Simulation summary

With r2SCAN+rVV10, we obtain for AlB3N2P2 in P3m1 a unit cell dimension a of 2.580 Å, a c lattice constant of 16.01 Å, a density of 2.688 g/cm³ and an average nearest-neighbor distance of 1.837 Å.
With PBEsol, we obtain for hcp rhenium a unit cell dimension a of 2.751 Å, a c lattice constant of 4.442 Å, a density of 21.24 g/cm³ and an average nearest-neighbor distance of 2.730 Å. When it is measured, a = 2.761, c = 4.457 Å (hcp, 300 K) and the density is 21.02 g/cm³ (at STP).
Calculations on Ge2SbGaTe5 in P3m1 (+1% biaxial strain in the (0001) plane) with rev-vdW-DF2 yield a unit cell dimension a of 4.236 Å, a c lattice constant of 16.52 Å, a density of 6.303 g/cm³, an average nearest-neighbor distance of 2.937 Å, a shortest bond length from Sb to its first coordination sphere of 3.010 Å and a distance from Sb to its farthest first-shell neighbor of 3.199 Å.
With PBE, we obtain for NiCo4Si10 in R-3m, No. 166 (-4.5% biaxial strain parallel to (10-10)) a unit cell dimension a of 3.876 Å, a c lattice constant of 44.44 Å, a density of 5.196 g/cm³, an average nearest-neighbor distance of 2.245 Å, a shortest bond length from Si to its first coordination sphere of 2.214 Å and a distance from Si to its farthest first-shell neighbor of 2.775 Å.
With PBEsol, we obtain for Zn2SiO4 (zinc orthosilicate) in I-42d, No. 122 a unit cell dimension a of 7.033 Å, a c lattice constant of 6.437 Å, a density of 4.648 g/cm³, an average nearest-neighbor distance of 1.737 Å, a shortest bond length from O to its first coordination sphere of 1.648 Å and a distance from O to its farthest first-shell neighbor of 1.648 Å. In the lab, Zn2SiO4 (I-42d) shows a = 7.007, c = 6.464 Å (diffraction structure refinement). In the lab, Zn2SiO4 (willemite, R-3) shows a density of 4 g/cm³ (specific gravity of mineral).
Calculations on In8TeSSe6 in Cm, No. 8 (-1.6% biaxial strain parallel to (100)) with r2SCAN+D3(BJ) yield a unit cell dimension a of 35.07 Å, a b of 3.977 Å, a c lattice constant of 6.876 Å, a density of 5.480 g/cm³, an average nearest-neighbor distance of 2.621 Å and a shortest bond length from In to its first coordination sphere of 2.536 Å.
Calculations on macedonite (lead titanium oxide) (-3.6% biaxial strain parallel to (001)) with PBEsol yield a unit cell dimension a of 3.735 Å, a c lattice constant of 4.707 Å, a density of 7.663 g/cm³, an average nearest-neighbor distance of 1.973 Å, a shortest bond length from Pb to its first coordination sphere of 2.465 Å and a distance from Pb to its farthest first-shell neighbor of 2.761 Å. In experiments on unstrained PbTiO3 (macedonite, tetragonal perovskite, P4mm), the density is 7.82 g/cm³. In experiments on unstrained PbTiO3 (tetragonal perovskite, P4mm), a = 3.9, c = 4.142 Å (298 K, X-ray powder diffraction).
Calculations on Cu2CdSnO4 in C2/m (-1.2% biaxial strain in the (100) plane) with PBEsol yield a unit cell dimension a of 11.83 Å, a b of 3.219 Å, a c lattice constant of 5.841 Å, a density of 6.400 g/cm³, an average nearest-neighbor distance of 1.911 Å and a shortest bond length from Sn to its first coordination sphere of 2.043 Å.
Calculations on CdSnO2 in P21/m with PBE+D3(BJ) yield a unit cell dimension a of 5.094 Å, a b of 3.515 Å, a c lattice constant of 7.799 Å, a density of 6.354 g/cm³, an average nearest-neighbor distance of 2.137 Å and a conventional-cell β of 100.0 deg.
Calculations on berlinite (aluminum orthophosphate) in P3221, No. 154 with PBEsol yield a unit cell dimension a of 4.987 Å, a c lattice constant of 11.03 Å, a density of 2.557 g/cm³, an average nearest-neighbor distance of 1.570 Å and a shortest interatomic distance involving Al of 1.743 Å. Measurements on it find a = 4.941, c = 10.95 Å (diffraction) and a density of 2.618 g/cm³ (berlinite, hexagonal, X-ray).
Calculations on NiRb2CsF6 in R-3, No. 148 with PBE+U yield a unit cell dimension a of 6.757 Å and a c lattice constant of 15.39 Å.
Calculations on CuSbBr4 in P2/m, No. 10 (at a pressure of 4 GPa) with LDA yield a unit cell dimension a of 5.936 Å, a b of 3.743 Å, a c lattice constant of 6.504 Å, a density of 5.807 g/cm³, an average nearest-neighbor distance of 2.548 Å and a shortest bond length from Cu to its first coordination sphere of 2.498 Å.